Formula  Symmetry  Method  Mean atomic volume [Å^3/atom]  experimental value
PbSe  Cmcm  GFN1-xTB (tight binding)  26.2  PbSe (Fm-3m): volume = 28.67 Å³/atom (298 K, diffraction)
RuCo5Ge2Si  Amm2  r²SCAN+rVV10  11.8  -